DFT results

As2Te2Se [P21/c] by r2SCAN+rVV10 → volume 29.0 Å^3/atom
lead monoselenide (PbSe) [I41/amd] by r2SCAN+rVV10 → volume 28.5 Å^3/atom [lab value: PbSe (Fm-3m): volume = 28.67 Å³/atom (298 K, diffraction)]
GaAg2Rb3SeS3 [P21/c] by r2SCAN+rVV10 → volume 30.1 Å^3/atom
ordered BeTe0.5Se0.5 [I-42d] by HSE06 hybrid DFT → volume 19.6 Å^3/atom
AlSi2Se6 [I-42d] by r2SCAN+rVV10 → volume 25.1 Å^3/atom
Zn2CdRb2GeTe6 [C2/c] by r2SCAN meta-GGA → volume 36.2 Å^3/atom
GaCrV2 [F-43m] by r2SCAN meta-GGA → volume 14.0 Å^3/atom
AlGa2As3 [I-4m2] by HSE06 hybrid DFT → volume 22.9 Å^3/atom